How well do first-principles methods describe beta-Rb2CO3 (Pnma)?

Volume: calculated: r2SCAN 18.52 Å³/atom | experiment: 19.13 Å³/atom (diffraction)